{"formula": "Ca3Mo2O7", "sg": "Cmc21", "xc": "HSE06", "mean AM spin splitting at the HSE06 level [eV]": 0.016}
{"formula": "Be3N2", "sg": "Ia-3", "xc": "GW (G0W0 from r²SCAN)", "calculated band gap [eV]": 5.41, "experimental value": "Be3N2 (Ia-3): band gap = 3.8 eV (film, ellipsometry)"}
{"formula": "triclinic Sr3Sb2O6", "sg": "P-1", "xc": "HSE06", "calculated min. direct gap [eV]": 3.76}
{"formula": "tetragonal thallium gallium telluride (TlGaTe2)", "sg": "I4/mcm", "xc": "HSE06 with spin-orbit coupling", "difference between the direct and fundamental band gaps (HSE06+SOC) [eV]": 0.00, "HSE06 band gap reduction due to spin-orbit coupling [eV]": 0.20}